Formula  Symmetry  experiment  Method  Result
V5Al2C3  R-3m  -  DFT-r2SCAN  compression modulus 200 GPa
half-Heusler NiSbZn  -  -  DFT-PBE  net magnetization 0.0 μ_B/atom
Gd-Sc-Al compound GdScAl₂  Fm-3m, No. 225  -  DFT-r2SCAN  maximum local moment m_max 7.20 μB; saturation magnetisation μ_0M_s 0.00 T; magnitude of the spin polarisation of the Fermi-level density of states 0.0 %; energy of the lowest non-ferromagnetic order relative to the ferromagnetic state -22.2 meV per magnetic atom
LiMnGaF7  C2  -  r2SCAN+U  density ρ 4.00 g/cm³; signed distance to the hull of all other phases (positive above) 25 meV/atom
Ca2MnWO6  R3  -  spin-polarised G0W0@r2SCAN  energy of the lowest unoccupied d state above the CBM (G0W0 from r2SCAN) 0.00 eV
cesium rubidium fluoride (CsRb₂F₆)  P-3m1, No. 164  -  PBE0  formation energy from the elements -1.8 eV atom⁻¹
CaIrO3-type sodium magnesium trifluoride  -  NaMgF3 (Pnma): volume = 11.25 Å³/atom (250 K, diffraction)  the RPA on the volume (on PBEsol's orbitals)  RPA equilibrium volume 10.98 Å³/atom
calcium gallium arsenide (Ca₃GaAs₃)  Cmce, No. 64  -  r2SCAN+rVV10  net magnetization 0.0 μ_B/atom